Computed values

ScHfIrCo (space group F4̄3m), +2% biaxial strain in the (110) plane, other dimensions held
functional: vdW-DF
magnetic moment: 0.2 μ_B/atom

MnFeCo₃Ni₃ (space group P4mm), +3.6% biaxial strain in the (001) plane
functional: DFT-LDA
magnetic moment: 1.3 μ_B/atom

HfTaMo₂Ge₂ (space group P4mm)
functional: HSE
remark: without LO-TO splitting
maximum zone-center phonon frequency (no LO-TO splitting): 277 1/cm

FrKMnF₅ (space group Pmmm), +5.4% shear strain between [001] and [100]
functional: GGA-PBEsol
remark: doubtful
m_e*: 8.61 m0

Ti3PbO (space group Pm-3m), on the lattice of Ti3SnO
functional: HSE
magnetic moment: 0.9 μ_B/atom

Ge₄Si₇C (space group P3m1), -0.75% biaxial strain in the (0001) plane
functional: HISS
computed E_gap: 0.3 eV

Ni3Ag6Sn2Bi (space group P3m1)
functional: GGA-PBEsol
atomic volume: 17 Å³ per atom

Cr₆FeCoB₄ (space group Amm2), -0.8% biaxial strain in the (001) plane
functional: r²SCAN
cell length a: 4.148 Å
lattice constant b: 7.046 Å
unit cell dimension c: 7.273 Å
theoretical density: 7.343 g/cm3
average nearest-neighbour interatomic distance: 2.123 Å
shortest bond length from B to its first coordination sphere: 2.047 Å

VMnAl₂ (space group P4/mmm)
functional: PBEsol+DMFT
computed E_gap: 0.0 eV

Co₆HfTaTiSi₆ (space group Fmm2)
functional: r²SCAN
atomic volume: 13 Å³ per atom

Hf₂Sn (space group I4/mmm), +3% biaxial strain in the (001) plane, other dimensions held
functional: DFT-LDA
remark: doubtful: the average over energy may be far from the value at the Fermi level itself, and can even change the other way
density of states within about 0.2 eV of the Fermi energy: 0.545 states/eV per atom

Ba2Pt3CuSn4 (space group P-4m2), +1.5% uniaxial strain along [001]
functional: r²SCAN
average transverse strain: -0.511 %

chalcopyrite zinc germanium diarsenide (space group I4̄2d), at 1 GPa
functional: EV93
computed min. direct gap: 0.704 eV
observed: ZnGeAs2 (I-42d) at ambient pressure: band gap 1.15 eV

In₄ZrTe₄ (space group P1̄), -1% uniaxial strain along [001]
functional: GGA-PBEsol
atomic volume: 30 Å³ per atom

H₆FeO₃F₃ (space group R3m)
functional: HSE
remark: not the ground state; doubtful: the result may have an error that comes from the set-up or the analysis
absorption edge at α = 10 μm⁻¹: 5.829 eV
reflectance at 589 nm: 3.742 %
index of refraction at 589 nm: 1.480
index of refraction at 193 nm: 1.541
extinction coefficient at 193 nm: 0.459

PdCoNiAuIn₆ (space group Pm), -3% biaxial strain in the (001) plane
functional: r²SCAN
remark: doubtful
strain energy: 19.79 meV/atom

hcp Li (space group P63/mmc)
functional: HSE
atomic volume: 21 Å³ per atom
observed: volume 21.34 Å³/atom (78 K, diffraction)

Ru₇Ga₃ (space group C2/m), on the lattice of Fe7Ga3
functional: r2SCAN+rVV10
density of states within about 0.2 eV of the Fermi energy: 0.975 states/eV per atom

Fe2PtB2 (space group P4/mbm), on the lattice of Fe2NiB2
functional: DFT-LDA
magnetic moment: 0.1 μ_B/atom

Cs₂Zn₂SbP (space group P6̄m2)
functional: HSE
absorption edge at α = 10 μm⁻¹: 1.926 eV
reflectance at 589 nm: 29.11 %
index of refraction at 589 nm: 3.227
extinction coefficient at 589 nm: 0.585
index of refraction at 193 nm: 1.537
extinction coefficient at 193 nm: 1.642

CrV2CN2 (space group Fmmm), -0.5% biaxial strain in the (001) plane
functional: GGA-PBEsol
magnetic moment: 0.0 μ_B/atom

C₆H₁₈SSi₂ (space group C2/c)
functional: DSH
computed min. direct gap: 8.030 eV

C₈H₇Cl₄N₂O₂ (space group P2₁/m), at 4.5 GPa
functional: DFT-LDA
atomic volume: 9 Å³ per atom
observed: C8H7Cl4N2O2 (P21/m) at ambient pressure: volume 11.99 Å³/atom (100 K, diffraction)

selenium monosulfide (space group P1), at 1.5 GPa
functional: r2SCAN+D3(BJ)
computed E_gap: 1.4 eV

Ca2ScBiO6 (space group Fm-3m)
functional: SevenNet-0 (machine-learned potential)
remark: without LO-TO splitting
maximum zone-center phonon frequency (no LO-TO splitting): 803 1/cm

Pb5Se4Te (space group I4/m)
functional: r²SCAN
theoretical density: 8.033 g/cm3
average nearest-neighbour interatomic distance: 3.070 Å
cell length a: 9.870 Å
unit cell dimension c: 6.279 Å
average of the 6 shortest interatomic distances from the Pb site: 3.128 Å

La₂Co₂O₅ (space group Pbam)
functional: r²SCAN
enthalpy of formation: -2.5 eV atom⁻¹

Ba₂PbZr₃O₉ (space group C2), +3.6% biaxial strain in the (100) plane
functional: r²SCAN
longest Zr bond length in the first coordination shell: 2.301 Å
ε_⊥ (normal to the (100) plane): -2.284 %

VFe (space group P4/nmm)
functional: PET-OMat-S (machine-learned potential)
atomic volume: 12 Å³ per atom
observed: VFe (Pm-3m): volume 12.32 Å³/atom (diffraction)

HfIr6Sn (space group P4/mmm)
functional: mBEEF
enthalpy of formation: -0.4 eV atom⁻¹

CuIn₂Bi (space group R3m)
functional: SevenNet-0 (machine-learned potential)
single-crystal elastic constant C44: 7.66 GPa
isotropic Poisson ratio (VRH): 0.435
aggregate compressional wave velocity V_P: 2.608 km s⁻¹
transverse wave speed c_T in a polycrystalline solid: 0.884 km s⁻¹
Debye characteristic temperature from elastic data: 102.1 K

Li₅NI₂ (space group Immm)
functional: PET-OMAD-S+D3(BJ) (machine-learned potential)
enthalpy of formation: -1.0 eV atom⁻¹